hexagonal La2O3 (P-3m1) / PBE0 / calculated smallest valence-to-conduction band gap at the same k-point: 6.238 eV [experiment: La2O3 (C-form, Ia-3): optical gap = 5.6 eV (film, onset of strong absorption, UV absorption edge)]
trigonal Sn<sub>4</sub>S<sub>5</sub>Se<sub>3</sub> (P3m1), -0.5% (0001) biaxial strain / PBE+D3(BJ) / strain energy: 0.540 meV/atom / mean in-plane stress σ<sub>∥</sub> (positive = tensile): -0.697 GPa
monoclinic Ni<sub>2</sub>PAs (C2/m), +2.4% (100) biaxial strain / SevenNet-l3i5 (machine-learned potential) / strain energy: 10.15 meV/atom / mean in-plane stress σ<sub>∥</sub> (positive = tensile): 4.929 GPa
orthorhombic LuAlHfO<sub>5</sub> (Amm2), P = 2 GPa / HSE06@PBE / calculated smallest valence-to-conduction band gap at the same k-point: 5.679 eV
GeSi2C2Sn (Imm2) / DFT-PBEsol (remark: doubtful: it includes the strain energy of another functional's geometry) / E<sub>form</sub>: 0.34 eV/atom
demicheleite-(Br) (BiSBr) (Pnma) / revPBE+D3(BJ) / volume per atom: 26.0 Å³ per atom [experiment: volume = 26.00 Å³/atom (diffraction)]
hexagonal ScZn<sub>2</sub>Se<sub>3</sub>F (P-6m2) / DFT-PBE / volume per atom: 17.9 Å³ per atom
V2RuFe (P4/mmm) / DFT-PBEsol / DOS near E<sub>F</sub> (about ±0.2 eV): 1.238 states/eV per atom / average Fermi velocity: 2.239 10⁵ m/s / spin polarization near the Fermi level: 43.70 % / highest spin magnetic moment among all atomic sites: 1.299 μ_B
monoclinic SnGe<sub>2</sub>Si<sub>3</sub>N<sub>8</sub> (Pm), (010)-plane biaxial strain: +2.4%, cell clamped out of plane / HSE06@PBE / calculated smallest valence-to-conduction band gap at the same k-point: 3.240 eV
β-cristobalite silicon(IV) oxide (Fd-3m) / DFT-PBE / Voigt–Reuss–Hill shear modulus: 53.42 GPa / VRH-averaged elastic modulus E: 142.8 GPa / elastic stiffness c11: 183.9 GPa / elastic stiffness c12: 126.2 GPa / elastic stiffness c44: 80.58 GPa [experiment: SiO2 (amorphous, fused silica): shear modulus = 32 GPa, Young's modulus = 72 GPa (fibre)]
tetragonal K<sub>3</sub>NbO<sub>8</sub> (I-42m), +2.4% (100) biaxial strain / DFT-PBEsol / strain energy: 2.895 meV/atom / mean in-plane stress σ<sub>∥</sub> (positive = tensile): 1.430 GPa
NiMn (P4/mmm), on the lattice of PtMn / LAK / spin polarization near the Fermi level: -13.91 %
gallium mononitride (GaN) / MACE-MPA-0+D3(BJ) (machine-learned potential) / Voigt–Reuss–Hill shear modulus: 100.3 GPa / VRH-averaged elastic modulus E: 249.4 GPa / elastic stiffness c11: 313.6 GPa / elastic stiffness c12: 112.4 GPa / elastic stiffness c13: 62.51 GPa / elastic stiffness c33: 357.9 GPa [experiment: shear modulus = 123 GPa (isotropic average of measured elastic constants), Young's modulus = 290 GPa, C11 = 390 GPa (298 K), C12 = 145 GPa (wurtzite), C13 = 106 GPa (wurtzite, single crystal, bulk), C33 = 389.9 GPa (wurtzite, single crystal, 303 K, resonant ultrasound spectroscopy with laser-Doppler interferometry)]
hexagonal VNbC<sub>2</sub> (P-6m2) / DFT-r2SCAN / lowest optical phonon frequency at Γ (imaginary shown as negative): 192.2 1/cm
In2Al4N3Sb3 (P3m1) / r²SCAN+rVV10 / lattice parameter a: 3.214 angstrom / c lattice constant: 24.93 angstrom / ρ<sub>calc</sub>: 5.545 g cm⁻³ / ⟨d<sub>NN</sub>⟩: 2.278 angstrom / shortest Sb–neighbor distance in the first coordination shell: 2.814 angstrom / longest center-to-vertex distance in the Sb coordination polyhedron: 3.214 angstrom
monoclinic GaAlP<sub>2</sub> (Cm), Cm ordered phase, 50% dissimilar pairs / MACE-MPA-0+D3(BJ) (machine-learned potential) / E<sub>form</sub>: -0.49 eV/atom